Task: estimate the HSE06 result for Al₇GaC₂O₈ [Cm].
Answer: theoretical VBM–CBM gap 5.02 eV

Q: What does PBEsol give for ScVO₄ [P2/c] (uniaxial strain ε = -0.8% along [010])?
A: The theoretical minimum direct energy gap is 2.071 eV.
In experiments on unstrained ScVO4 (I41/amd), the optical gap is 3.49 eV (77 K, lowest band of the luminescence excitation spectrum).

Q: What does HSE06 give for K₂MnCl₅Br [I4mm] (remark: without LO-TO splitting)?
A: The highest-frequency Γ mode without LO–TO splitting is 357 cm-1.

Task: estimate the r²SCAN result for KLi2Sb [R3m].
Answer: ΔE_f -0.68 eV/atom

Q: What does PBEsol+D3(BJ)-ATM+SOC give for NaAgPo [P4/nmm]?
A: The Hill shear modulus is 6.08 GPa, the isotropic Young's modulus in the Voigt–Reuss–Hill (VRH) scheme is 17.21 GPa, the elastic stiffness coefficient c11 is 60.97 GPa, the elastic stiffness coefficient c12 is 15.04 GPa, the elastic stiffness coefficient c13 is 25.03 GPa and the elastic stiffness coefficient c33 is 50.30 GPa.

Task: estimate the r²SCAN result for Cs₂HfSe₃ [Cmcm] (remark: without LO-TO splitting).
Answer: highest-frequency Γ mode without LO–TO splitting 258 cm-1

Q: What does HSE06 give for SrAlO₃ [Pm3̄m] (under +4.5% shear between [110] and [001])?
A: The density of states within about 0.2 eV of the Fermi energy is 0.485 states/eV per atom, the E_strained − E_unstrained is 5.721 meV atom⁻¹ and the shear stress τ is 3.827 GPa.

Q: What does HSE06 give for MnPd₂ [C2/m] (remark: not the ground state)?
A: The magnetic moment per atom is 1.60 μB per atom.

Task: estimate the HSE06+D3(BJ) result for Sn2SiGeSe8 [P-1].
Answer: ΔE_f -0.35 eV/atom

Q: What does r²SCAN give for TiSi₆C₇ [R3m]?
A: The hole effective mass m_h* harmonically averaged over directions is 0.785 m_0.

Task: estimate the r²SCAN result for Ga₃PSb₂ [P3m1].
Answer: ΔE_f -0.25 eV/atom

Q: What does r²SCAN give for Cu₂HgPbS₂Te₂ [Fmm2]?
A: The crystal density is 6.689 g/cm3, the average nearest-neighbor distance ⟨d_NN⟩ is 2.464 Å, the cell length a is 8.347 Å, the lattice parameter b is 8.477 Å, the lattice parameter c is 11.99 Å and the average Pb-site bond length (4 nearest neighbors) is 2.780 Å.

Q: What does PBEsol+SOC give for MgZn₃Se₃Te [P3m1]?
A: The theoretical minimum direct energy gap is 0.242 eV.

Q: What does HSE06 give for La₂Co₄SbAs₃ [Amm2] (remark: doubtful: the cell isn't fully relaxed)?
A: The ΔE_f is -0.76 eV/atom.

Task: estimate the r²SCAN result for CsClF [I4/mmm].
Answer: CBM effective mass 2.50 m_0

Task: estimate the PET-OMAD-S (machine-learned potential) result for Au₃AsTe₄ [I4̄2m] ((001) biaxial strain, ε = +0.75%) (remark: without LO-TO splitting).
Answer: highest-frequency Γ mode without LO–TO splitting 178 cm-1